First-principles data

Calculations on Sr4NiPtCu2P4 (Imm2) (+2% biaxial strain in the (001) plane) with r²SCAN-L yield a volume of 21.5 Å³ per atom. Calculations on NaInW2O8 (sodium indium tungstate) (P-3m1, no. 164) with PET-OMat-S (machine-learned potential) yield a volume of 17.1 Å³ per atom. In experiments on NaInW2O8 (P2/c), the volume is 12.27 Å³/atom (diffraction).